Simulation summary

Formula & Space group & Functional & Shear elastic modulus [GPa] & Young's modulus of elasticity [GPa] & Poisson's ratio & Mass per unit volume [g/cm³] & K [GPa] & Universal anisotropy index (5G_V/G$_{R}$ + K$_{V}$/K$_{R}$ − 6) & observed \\
\hline
Pt & Fm$\bar{3}$m & r²SCAN & 50.3 & 142 & 0.41 & 21.2 & 272 & 0.06 & shear modulus = 64.2 GPa, Young's modulus = 173 GPa (fcc), Poisson's ratio = 0.38 (293 K), density = 21450 kg/m³ (cubic, 293 K), bulk modulus = 278 GPa \\